DFT results

PET-OMat-S (machine-learned potential) run on ordered Ta0.25Nb0.75N [Cmmm] finished: min. optical phonon freq. at Γ (imag. as negative) = -285.4 1/cm
LDA run on B1 Ga1 P2 [P3m1], biaxially strained by +1% in the (0001) plane finished: atomic volume = 15.6 Å3/atom
vdW-DF run on Cu4ClI3 [Cm] finished: atomic volume = 29.5 Å3/atom
PBE run on cubic perovskite KBiO3 finished: density of states within about 0.2 eV of the Fermi energy = 0.372 states/eV per atom
PBE run on LiMgPdCd [F-43m] finished: ΔH_f = -0.46 eV per atom
PBE run on Ni1 Pt1 Si1 [P63/mmc] finished: density of states at the Fermi level = 0.658 states/eV per atom
r2SCAN run on cubic CoGe finished: atomic volume = 12.0 Å3/atom
PBE+U run on F7 Fe1 Tl2 Zn1 [Imma] finished: lattice constant a = 7.789 Å, lattice constant b = 10.89 Å, cell parameter along the c axis = 8.419 Å
r2SCAN run on KNaI2 [R-3m], +1.5% biaxial strain in the (0001) plane finished: theoretical VBM–CBM gap = 4.37 eV
optB86b-vdW run on Fe1 H4 Mn1 O4 [P2/m] (remark: not the ground state) finished: net magnetic moment μ = 0.90 μ_B/atom
PBE run on ordered Hf0.2Zr0.8N [R-3m], under biaxial strain of +2% in the (0001) plane, other dimensions fixed finished: theoretical VBM–CBM gap = 0.00 eV
PET-OMat-S (machine-learned potential) run on Al1 Cu2 Ni1 [P2/m] finished: atomic volume = 12.0 Å3/atom
SevenNet-0 (machine-learned potential) run on Cd2 Cl3 Ge2 N3 [R3] finished: ΔH_f = -0.21 eV per atom
PBEsol run on rutile GeO2 [P42/mnm], +2% biaxial strain in the (001) plane finished: lattice constant a = 4.524 Å, cell parameter along the c axis = 2.860 Å, density = 5.938 g/cm3, avg. NN distance r_NN = 1.887 Å, minimum first-shell distance around O = 1.887 Å, longest O bond length in the first coordination shell = 1.967 Å [lab value: unstrained GeO2 (P42/mnm): a = 4.396 Å (298 K, X-ray powder diffraction); unstrained GeO2 (α, tetragonal, P42/mnm): density 6.239 g/cm³ (293 K)]
PET-OMat-S (machine-learned potential) run on GaAlN2 [P3m1], +2.4% biaxial strain in the (0001) plane, other dimensions held finished: E_strained − E_unstrained = 17.59 meV atom⁻¹, mean in-plane stress (negative in compression) = 9.995 GPa
SCAN run on As1 Ta1 [F-43m] (remark: doubtful: it includes the strain energy of another functional's geometry) finished: ΔH_f = 0.53 eV per atom
PBE run on MnAlO3 [P-1], +2.4% biaxial strain in the (001) plane, other dimensions held finished: largest on-site spin moment = 3.576 μ_B, E_strained − E_unstrained = 14.06 meV atom⁻¹, mean in-plane stress (negative in compression) = 9.685 GPa
LDA run on ordered GaP0.75As0.25 [Cm] finished: ΔH_f = -0.39 eV per atom
PBE run on S2 Ta1, isolated sheet, in-plane ε_xx = ε_yy = +2% finished: work function Φ = 5.98 eV
PBEsol run on As5 Bi3 [R3m] finished: atomic volume = 26.1 Å3/atom
MACE-MPA-0 (machine-learned potential) run on Al2 As2 Sc2 Ta1 V1 [Pm], under an applied pressure of 6 GPa finished: atomic volume = 16.5 Å3/atom
r2SCAN run on Ta1 V1 W2 [Pmmm] finished: density = 15.78 g/cm3, avg. NN distance r_NN = 2.733 Å, lattice constant a = 3.162 Å, lattice constant b = 4.459 Å, cell parameter along the c axis = 4.476 Å, ⟨d⟩ from the V site to its 8 NNs = 2.737 Å
LDA run on ordered Sc0.6In0.4N [C2/m] finished: atomic volume = 11.5 Å3/atom
PBE run on Co [Fm-3m] finished: single-crystal elastic constant C12 = 171.6 GPa, single-crystal elastic constant C44 = 143.5 GPa, largest on-site spin moment = 1.625 μ_B, VRH Poisson's ratio = 0.295, polycrystalline longitudinal sound velocity = 6.168 km/s, shear sound speed (polycrystalline) = 3.326 km/s [lab value: C12 160 GPa (298 K), C44 92 GPa (298 K), Poisson's ratio 0.337 (β (fcc), 298 K); Co (P63/mmc): transverse speed of sound 3.049 km/s (298 K); Co (cubic close-packed (fcc), nanocrystalline, Fm-3m): ordered moment 1.8 μB (film, 21.6 nm, for Co, 300 K, SQUID magnetometry); Co (hcp, P63/mmc): longitudinal speed of sound 5.798 km/s (polycrystal)]